{"formula": "Zr3N4", "sg": "Pnma", "xc": "PET-MAD-S 1.6+D3(BJ) (machine-learned potential)", "E_f [eV/atom]": -1.92}
{"formula": "SiO2", "sg": "C2", "case": "-2.4% biaxial strain in the (010) plane", "xc": "LDA", "remark": "without LO-TO splitting", "highest-frequency Γ mode without LO–TO splitting [cm^-1]": 1183, "lab value": "unstrained SiO2 (rutile (stishovite), P42/mnm): highest zone-centre phonon 967 cm⁻¹ (Raman scattering)"}
{"formula": "CsHS", "sg": "P21/m", "xc": "SOGGA", "calculated minimum direct energy gap [eV]": 3.059}
{"formula": "Zr2Nb2CN", "sg": "P2/m", "xc": "SevenNet-0 (machine-learned potential)", "minimum optical phonon frequency ω_min at the Γ point (imaginary modes negative) [cm^-1]": 128.3}
{"formula": "Cd3ZnSeTe3", "sg": "R3m", "xc": "DD-r²SCANH", "calculated minimum direct energy gap [eV]": 1.552}
{"formula": "rhombohedral CaMnSi2O6", "sg": "R-3, rhombohedral", "case": "-2% strain applied along the [11-20] axis", "xc": "LDA", "magnetic moment [μ_B/atom]": 0.50}
{"formula": "monoclinic Y4SiGe3O14", "sg": "Pm, monoclinic", "xc": "PBEsol", "mean atomic volume [Å³/atom]": 13.3}
{"formula": "rhombohedral FrScSe2", "sg": "R-3m, rhombohedral", "xc": "PET-MAD-S 1.6+D3(BJ) (machine-learned potential)", "minimum optical phonon frequency ω_min at the Γ point (imaginary modes negative) [cm^-1]": 44.25}
{"formula": "cubic Si", "sg": "Ia-3, cubic", "case": "+3% strain applied along the [001] axis", "xc": "r2SCAN", "mean atomic volume [Å³/atom]": 18.7, "lab value": "unstrained Si (Ia-3): volume 18.26 Å³/atom (diffraction)"}
{"formula": "In4PTe3", "sg": "Pm-3m", "xc": "PBEsol", "DOS within ~0.4 eV of E_F [states/eV per atom]": 0.318, "shear modulus (VRH average) [GPa]": 24.33, "polycrystalline Young's modulus (Hill) [GPa]": 63.66, "highest Γ-point phonon frequency of the simulation cell [cm^-1]": 150.0, "VRH Poisson's ratio": 0.308, "aggregate compressional wave velocity V_P [km s⁻¹]": 3.611}
{"formula": "rhombohedral Pb2MgSn2S5", "sg": "R-3m, rhombohedral", "xc": "PET-OMat-S (machine-learned potential)", "shear modulus (VRH average) [GPa]": 26.27, "polycrystalline Young's modulus (Hill) [GPa]": 67.97, "C11 [GPa]": 80.75, "C12 [GPa]": 35.05, "C13 [GPa]": 44.09, "C33 [GPa]": 88.52}
{"formula": "orthorhombic BaCu2GeSe4", "sg": "I222, orthorhombic", "case": "(001) in-plane biaxial strain of -0.75%", "xc": "HSE06", "calculated band-gap energy [eV]": 1.22, "lab value": "unstrained BaCu2GeSe4 (trigonal, P31): band gap 1.88 eV (single crystal)"}
{"formula": "tetragonal CsZn4P3", "sg": "P4/mmm, tetragonal", "case": "+1.2% strain applied along the [001] axis", "xc": "r2SCAN", "cell parameter a [Å]": 4.050, "c lattice constant [Å]": 10.55, "ρ [g/cm³]": 4.677, "average nearest-neighbor distance [Å]": 2.585, "minimum first-shell distance around Zn [Å]": 2.393, "longest center-to-vertex distance in the Zn coordination polyhedron [Å]": 2.570, "lab value": "unstrained CsZn4P3 (P4/mmm): a = 4.085, c = 10.333 Å (200 K, diffraction)"}
{"formula": "TiNBr", "sg": "R-3m", "xc": "HSE06+D3(BJ)", "calculated band-gap energy [eV]": 1.37}
{"formula": "rhombohedral Li3CaRu2Ga6", "sg": "R3m, rhombohedral", "xc": "PET-OMat-S (machine-learned potential)", "E_f [eV/atom]": -0.33}
{"formula": "rhombohedral LuSc2Ga2N5", "sg": "R-3m, rhombohedral", "xc": "r2SCAN", "ρ [g/cm³]": 7.185, "average nearest-neighbor distance [Å]": 2.204, "cell parameter a [Å]": 3.169, "c lattice constant [Å]": 37.83, "mean bond length between the Lu site and its 6 nearest neighbours [Å]": 2.291}